DFT results

Mo$_{8}$Ni [I4/mmm]
functional: MACE-MPA-0 (machine-learned potential)
atomic volume: 15.2 Å³/atom

Hf$_{5}$Ni$_{4}$Ge [P4/mmm]
functional: PBEsol
atomic volume: 16.0 Å³/atom

Mg$_{4}$La$_{4}$N$_{4}$SO$_{3}$ [Cm], under biaxial strain of +3% in the (001) plane
functional: PBEsol
atomic volume: 17.4 Å³/atom

zirconium disilicide [P6$_{2}$22]
functional: PET-OMat-S (machine-learned potential)
atomic volume: 16.8 Å³/atom
experimental value: ZrSi2 (Cmcm): volume = 16.79 Å³/atom (diffraction)

K$_{2}$Sn$_{4}$SeS$_{7}$ [P1]
functional: r2SCAN
atomic volume: 30.3 Å³/atom

In$_{5}$AsSb$_{4}$ [R-3m], external pressure of 6 GPa
functional: r2SCAN
atomic volume: 25.0 Å³/atom

NbIr2Co [Ama2]
functional: HSEsol+SOC
atomic volume: 13.5 Å³/atom

C$_{4}$H$_{4}$N$_{6}$Te$_{5}$ [P2$_{1}$/c]
functional: r2SCAN+D3(BJ)
atomic volume: 18.8 Å³/atom

CdAsP [C2]
functional: PET-MAD-S 1.6 (machine-learned potential)
remark: doubtful: it relaxed to a cell whose proportions differ from the given one's by over 8%
atomic volume: 21.7 Å³/atom

IrNiCuAl$_{2}$ [P3m1], external pressure of 3 GPa
functional: r2SCAN
atomic volume: 13.8 Å³/atom

W3Cu2Al4 [C2/m]
functional: PET-OMAD-S (machine-learned potential)
atomic volume: 14.2 Å³/atom

lithium tetraselenophosphate [I-42m]
functional: LDA
atomic volume: 21.6 Å³/atom

C$_{2}$H$_{6}$Cl$_{5}$SeTa [Cmc2$_{1}$]
functional: rVV10
atomic volume: 17.0 Å³/atom

Al$_{2}$SSe$_{2}$ [Cc]
functional: PET-OMat-S (machine-learned potential)
atomic volume: 25.2 Å³/atom

SrAuSn$_{2}$ [Cmcm], +2% uniaxial strain parallel to [100]
functional: r2SCAN
atomic volume: 27.9 Å³/atom

Ba$_{4}$ZnAg$_{2}$Al [Cm]
functional: PBEsol
atomic volume: 34.2 Å³/atom